Simulation summary

- AgGaNBr (space group R3m, rhombohedral), (11-20)-oriented surface, 6.7 Å film: DFT-PBEsol E_vac − E_VBM 5.8 eV
- strontium disilicide (space group R-3m, rhombohedral), (11-20)-oriented surface, 7.8 Å film: DFT-PBEsol average distance from each atom to its closest neighbor 2.565 Å, film thickness (nucleus to nucleus) 6.171 Å, shortest interatomic contact 2.305 Å
- Cd2P3 (space group C2/m, monoclinic): DFT-PBEsol formation enthalpy 0.1 eV atom⁻¹
- ordered Cd0.25Zn0.75S (space group P3m1, trigonal), Sb_Cd, 1 in 4: DFT-PBE a-axis lattice constant 3.901 Å, lattice constant c 13.26 Å, average distance from the dopant site to its 4 nearest neighbors 2.691 Å, per-atom volume change ΔV/V_0 1.254 %
- rubidium fluorosilicate (space group Fm-3m, cubic), (1 1 0)-oriented surface, 9.1 Å film: DFT (r2SCAN) electron affinity χ 0.9 eV
- ordered AlP0.75As0.25 (space group R3m, rhombohedral), (11-20)-oriented surface, 5.9 Å film: DFT-PBE E_vac − E_VBM 5.5 eV
- PdIrGe (space group Pm, monoclinic): vdW-DF-C09 mean atomic volume 15 Å^3/atom
- TiIrO4 (space group I-4m2, tetragonal), (1 0 0)-oriented surface, 5.8 Å film: DFT-PBE DOS within ~0.2 eV of E_F 0.501 states/eV per atom
- Ag2BrI (space group R3m): PET-MAD-S 1.6+D3(BJ) (machine-learned potential) formation enthalpy -0.5 eV atom⁻¹
- ordered In0.75Ga0.25P (space group Cm, monoclinic), neutral In_Ga, 32-atom cell, from the pure elements: MACE-MPA-0+D3(BJ) (machine-learned potential) ΔE_f 0.3 eV
- NbMoSe2Te2 (space group P-6m2, hexagonal), Nb-site vanadium, 25% V: r2SCAN+rVV10 total spin moment m_s of the cell 2.615 Bohr magnetons, maximum local spin moment 1.586 Bohr magnetons
- calcium fluoride, (111) surface slab, about 9 Å thick, with Cl for the outermost F: MS2 calculated smallest direct gap 5.960 eV
- ordered Ga0.75Al0.25P (space group Pmm2, orthorhombic), neutral V_Al, 32-atom cell, from the pure elements: DFT-PBE (remark: doubtful: it includes the strain energy of another functional's geometry) ΔE_f 4.6 eV
- CrTaC2 (space group P-6, hexagonal): DFT-PBE DOS within ~0.4 eV of E_F 0.462 states/eV per atom
- CoAgAs2 (space group P-3m1, trigonal), (11-20)-oriented surface, 5.7 Å film: DFT-PBE E_vac − E_F 4.8 eV
- α-quartz germania (space group P3221, trigonal): DFT-PBEsol formation enthalpy -1.7 eV atom⁻¹; vs experiment: formation enthalpy -540.1 kJ/mol (quartz form, 298 K)
- In2GaAl2As5 (space group Cm, monoclinic), Si_As (next to 1 Al and 3 In), 1 in 15: revPBE (remark: doubtful: it includes the strain energy of another functional's geometry) substitutional energy 1.5 eV
- Ti3InO6 (space group R3, rhombohedral): MACE-MPA-0 (machine-learned potential) mean atomic volume 11 Å^3/atom
- HfSnS2Se2 (space group Cm, monoclinic), nanosheet, 1 layer: DFT (LDA) formation enthalpy -0.9 eV atom⁻¹
- ordered Zr0.5Ti0.5Si (space group Pmc21, orthorhombic): PET-OMat-S (machine-learned potential) G_Hill 87.28 GPa, E_VRH 216.9 GPa
- Ga2Al2P3As (space group R3m, rhombohedral), (11-20)-oriented surface, 7.9 Å film: DFT-PBE surface formation energy 0.7 J/m2
- ordered InTe0.5Se0.5 (space group P4/mmm, tetragonal), neutral Se_i, 32-atom cell, from the pure elements: PET-OMat-S (machine-learned potential) ΔE_f 0.6 eV
- PtNiSi2 (space group Pmn21): DFT-PBE DOS within ~0.2 eV of E_F 0.276 states/eV per atom
- rock-salt NaCl (space group Fm-3m), (110) surface, 7.9 Å film: HSE06@PBE calculated VBM–CBM gap 5.6 eV; vs experiment: bulk NaCl (Fm-3m): band gap 8.5 eV
- Fe2CoNi2 (space group I4/mmm, tetragonal): MACE-MPA-0 (machine-learned potential) single-crystal elastic constant C44 98.18 GPa, ν_H 0.353, longitudinal sound speed in the polycrystalline material 5.248 km s⁻¹, transverse wave speed c_T in a polycrystalline solid 2.503 km s⁻¹, Debye temperature Θ_D from the average sound velocity 371.8 K
- V3B4 (space group Immm): DFT-PBEsol DOS within ~0.2 eV of E_F 0.409 states/eV per atom
- Cd4SSeTe2 (space group R3m, rhombohedral), neutral S_Se, 32-atom cell, from the pure elements: PET-OMAD-S (machine-learned potential) ΔE_f 0.0 eV
- Zn3HgS2Te2 (space group P3m1, trigonal): SevenNet-0 (machine-learned potential) formation enthalpy -0.5 eV atom⁻¹
- 1T-VTe2 (space group P-3m1): r2SCAN+D3(BJ) mean atomic volume 26 Å^3/atom; vs experiment: VTe2 (C2/m): volume 24.47 Å³/atom (diffraction)
- Cd5ZnO6 (space group P-3m1, trigonal), neutral V_Cd (site 1 of 3), 36-atom cell: DFT (r2SCAN) total spin moment m_s of the cell 1.997 Bohr magnetons, maximum local spin moment 0.201 Bohr magnetons
- In2GaAs3 (space group P3m1), (11-20) surface, 6.3 Å film: DFT-PBEsol surface formation energy 0.6 J/m2
- antiperovskite Na3OCl, P_O, 25% P: DFT-PBEsol total spin moment m_s of the cell 1 Bohr magnetons, maximum local spin moment 0.348 Bohr magnetons